DFT results

| formula | space group | case | theory | remark | result | measured |
|---|---|---|---|---|---|---|
| Ga2AlAs3 | C222 | - | r2SCAN+D3(BJ) | doubtful: it includes the strain energy of another functional's geometry | formation energy -0.48 eV per atom | - |
| Tl2As2SnS6 | P-3 | - | r2SCAN | - | lattice parameter a 6.715 Å; cell length c 7.305 Å; density ρ 5.063 g/cc; nearest-neighbor distance averaged over all atoms 2.460 Å; distance from sulfur to the closest atom in its first coordination shell 2.252 Å; longest center-to-vertex distance in the S coordination polyhedron 2.252 Å | a = 6.68, c = 7.164 Å (diffraction), density 5.24 g/cm³ (erniggliite, X-ray density) |
| Cd2Re2O7 | Fd-3m | - | WC | - | volume per atom 12.2 Å^3/atom | volume 12.13 Å³/atom (diffraction) |
| VNI | - | isolated sheet | LDA | - | workfunction 4.04 eV | - |
| LaAgO3 | Pm-3m | - | SevenNet-l3i5 (machine-learned potential) | - | formation energy -1.47 eV per atom | - |
| Cu2CaSnSe4 | #121 | - | PBEsol | without LO-TO splitting | highest optical phonon frequency at Γ 230 cm^-1 | - |
| InCrO3 | #33 | biaxial ε_∥ = +2.4%, (100) plane | PW91 | doubtful: the result may have an error that comes from the set-up or the analysis | CBM effective mass 0.36 mₑ | - |
| h-BN | - | - | r2SCAN+rVV10 | - | CBM effective mass 0.54 mₑ | - |